Compound & Symmetry & System & measured & Theory & Remark & Result \\
\hline
AgRbSe & P63/mmc, hexagonal & - & - & GAM & without LO-TO splitting & ω_max(Γ) 110 cm⁻¹ \\
AlCsSe3 & Cc, monoclinic & +1.6% biaxial strain in the (001) plane, other dimensions held & - & HSE06 & - & frequency of the lowest Γ-point optical mode (negative values denote imaginary frequencies) 18.89 cm⁻¹ \\
NaKCs2OI2 & Immm, orthorhombic & - & - & PBEsol & - & Hill shear modulus 4.48 GPa; VRH-averaged elastic modulus E 12.10 GPa; maximum zone-centre phonon frequency ω_max of the modelled cell 268.3 cm⁻¹; Poisson's ratio from the Hill-averaged bulk and shear moduli 0.352; longitudinal sound velocity vl (polycrystalline) 2.250 km s⁻¹; transverse sound velocity vt of the polycrystalline aggregate 1.075 km s⁻¹ \\
ordered Zn0.75Cd0.25O2 & R-3, rhombohedral & - & - & PBEsol & - & average high-frequency dielectric constant 4.344; zero-frequency electronic refractive index (directional average) 2.084; double refraction (ne − no) -0.045 \\
Mo2WTaP4 & Amm2, orthorhombic & - & - & PBEsol & - & V/N 14.5 Å^3/atom \\
K4HClBr2 & P2/m, monoclinic & - & - & HSE06+BSE & - & binding energy of the first direct exciton 1.557 eV; spectral position of the lowest-energy bright exciton 3.492 eV; index of refraction at 589 nm (excitons included) 1.859 \\
CuPdLaCa & F-43m, cubic & - & - & LDA & - & enthalpy of formation -0.40 eV per atom \\
AuLi4Br5 & R3m, rhombohedral & - & - & PBEsol & doubtful & average high-frequency dielectric constant 3.611; zero-frequency electronic refractive index (directional average) 1.900 \\
Hg5ZnLa2Si2 & Amm2, orthorhombic & - & - & HSE06 & - & enthalpy of formation -0.37 eV per atom \\
ordered In0.75Ga0.25N & I-42m, tetragonal & +3% biaxial strain in the (001) plane & - & HSE06 & - & calculated lowest direct band-gap energy E_dir 0.756 eV \\
HgNa2Br2I2 & P1, triclinic & - & - & HSE06 & - & calculated lowest direct band-gap energy E_dir 3.453 eV \\
PdTiGe & P-62m, hexagonal & +1% uniaxial strain along [11-20] & unstrained PdTiGe (P-62m): volume 15.52 Å³/atom (293 K, diffraction) & HSE06 & - & V/N 15.5 Å^3/atom \\